Simulation summary

When Li₂TaSbO₆ (#148) is calculated with r²SCAN, the direction-averaged hole mass mh (harmonic mean) is 2.314 m_e.
We ran r2SCAN+D3(BJ) on CdZn₂S₂Te (#44) and found that its effective mass of electrons is 0.14 m_e.
When rubidium-intercalated graphite (RbC₈) (uniaxial [010] strain of -0.75%) is calculated with r²SCAN (remark: doubtful), the D(E) averaged from about 0.4 eV below to about 0.4 eV above EF is 0.175 states/eV per atom.
When δ-HAlO₂ (#31) is calculated with LDA (remark: doubtful), the direction-averaged hole mass mh (harmonic mean) is 1.138 m_e.
When CuInTe₂ (#12) (+0.5% biaxial strain parallel to (100)) is calculated with PBE, the first-shell In bond distance (max.) is 3.098 Å and the (100) out-of-plane strain is -0.516 %.
When ordered Ta₀.₅Nb₀.₅N (#25) is calculated with PET-MAD-S 1.6 (machine-learned potential) (remark: without LO-TO splitting), the highest optical phonon frequency at Γ is 647 cm-1.
We ran PET-OMat-S (machine-learned potential) on HfZr₂VN₄ (#12) and found that its lowest Γ-point phonon frequency excluding acoustic modes (imaginary reported as negative) is -83.17 cm-1.
We ran LDA on BiTaO₄ (#88) (remark: doubtful: it includes the strain energy of another functional's geometry) and found that its E_f is -2.51 eV/atom.
We ran r²SCAN on Ta₈CN₇ (#6) (uniaxially strained by +3% along [100], zero transverse strain) and found that its average nearest-neighbor distance is 2.070 Å, its shortest bond length from N to its first coordination sphere is 2.031 Å and its first-shell N bond distance (max.) is 2.164 Å.
When VFe₂Sn (#225) is calculated with PBEsol (remark: not the ground state), the a-axis lattice constant is 5.901 Å, the theoretical density is 9.094 g/cm³ and the average nearest-neighbor distance is 2.555 Å. Measurements on it find a = 5.959 Å (diffraction).
We ran PBE on a two-dimensional structure of ordered W₀.₂₅Mo₀.₇₅S₀.₂₅Se₁.₇₅ (in-plane εxx = εyy = +1%) and found that its direction-averaged hole mass mh (harmonic mean) is 0.562 m_e, its total energy per atom referenced to zero strain is 2.483 meV per atom and its average in-plane stress (tensile positive) is 1.340 N/m.
When AlB₅N₃P₃ (#156) is calculated with r2SCAN+D3(BJ) (remark: doubtful: the k-mesh, or the interpolation on it, may be too coarse), the D(E) averaged from about 0.4 eV below to about 0.4 eV above EF is 0.100 states/eV per atom.